Simulation summary

Calculations on the (0001) face of hexagonal CrSi<sub>2</sub> (t<sub>film</sub> = 6.3 Å) with PBEsol yield a work function of 4.34 eV. Experimentally, CrSi2 (P6222) has a work function of 3.9 eV (approximate mid-value of reported values).
Calculations on the (10-10) face of anti-CdI2-type Ti<sub>2</sub>O (t<sub>film</sub> = 12.9 Å) with r2SCAN yield a work function of 3.79 eV.
Calculations on the (110) face of Al<sub>4</sub>Cu (Immm, #71) (t<sub>film</sub> = 9.0 Å) with PW91 yield a work function of 3.95 eV.
Calculations on the (110) face of tetragonal WSi<sub>2</sub> (I4/mmm, #139) (t<sub>film</sub> = 6.8 Å) with PBE yield a work function of 4.32 eV. Experimentally, WSi2 (I4/mmm) has a work function of 4.62 eV.
Calculations on the (100) face of Ag (C2/m, #12) (t<sub>film</sub> = 10.3 Å) with PBE yield a work function of 4.21 eV. As measured, Ag (Fm-3m) has a work function of 4.2 eV ((100) face).
With PBE+D3(BJ), we obtain for a two-dimensional crystal of SnGeSe<sub>4</sub> (P2/m, #10) (2-layer slab) (remark: doubtful) a work function of 5.68 eV.
With LDA, we obtain for the (110) face of B19 CdMg (t<sub>film</sub> = 6.9 Å) a work function of 3.97 eV.
Calculations on a (100) film of ThCu2Ge2 (about 8 Å thick (on the ordered crystal's own axes), with Ag for the outermost Cu) with r2SCAN+SOC yield a work function of 4.38 eV.
With rev-vdW-DF2, we obtain for a two-dimensional crystal of graphite (C) (P6<sub>3</sub>/mmc, #194) (3-layer slab) (remark: doubtful) a work function of 4.46 eV. In the lab, C (graphene, P63/mmc) shows a work function of 4.34 eV (monolayer, film).
Calculations on the (010) surface of W3Ge2Si4 (Fmm2) (6.9 Å film) with PBE yield a work function of 4.34 eV.
Calculations on the (100) face of FeCo (Cmmm, #65) (t<sub>film</sub> = 6.9 Å) with PBE yield a work function of 3.62 eV.
With r2SCAN, we obtain for the (110) face of TaZrC<sub>2</sub> (P4/mmm, #123) (t<sub>film</sub> = 9.2 Å) a work function of 3.38 eV.
With r2SCAN, we obtain for the (100) face of NbTa<sub>2</sub>C<sub>3</sub> (C2/m, #12) (t<sub>film</sub> = 20.0 Å) a work function of 3.55 eV.
Calculations on sulfur at the arsenic position (3-fold site) in a sheet of As<sub>2</sub>Te<sub>3</sub> (25% S doping) with rSCAN (remark: doubtful) yield a work function of 4.56 eV.
Calculations on a (001) slab of Fe (ca. 9 Å thick) with PBEsol yield a work function of 4.40 eV.
With SCAN, we obtain for the (11-20) face of IrMo (P-6m2, #187) (t<sub>film</sub> = 6.9 Å) a work function of 4.41 eV.
Calculations on the (10-10) surface of hcp Ir (P63/mmc) (9.4 Å film) with r2SCAN yield a work function of 5.60 eV. As measured, Ir (Fm-3m) has a work function of 5.46 eV.
With PBEsol, we obtain for the (111) face of Al<sub>3</sub>Rh (Pm-3m, #221) (t<sub>film</sub> = 4.4 Å) a work function of 4.74 eV.
Calculations on the (11-20) surface of TiHfCN (R3m) (6.3 Å film) with r2SCAN+SOC yield a work function of 3.33 eV.
Calculations on the (010) face of AlGaSb<sub>2</sub> (Cm, #8) (t<sub>film</sub> = 5.6 Å) with r2SCAN yield a work function of 4.47 eV.
With PBE, we obtain for the (100) face of CoTiSi (Pnma, #62) (t<sub>film</sub> = 9.2 Å) a work function of 4.80 eV.
With PBEsol, we obtain for the (11-20) surface of Ti4CN3 (R-3m) (4.5 Å film) a work function of 3.60 eV.
Calculations on the (11-20) face of MoWTa (P3m1, #156) (t<sub>film</sub> = 4.5 Å) with PBE yield a work function of 4.52 eV.
With PBE+D3(BJ), we obtain for a two-dimensional crystal of NbSe<sub>2</sub> (P6<sub>3</sub>/mmc, #194) (5-layer slab) a work function of 5.59 eV. As measured, NbSe2 (P63/mmc) has a work function of 5.9 eV.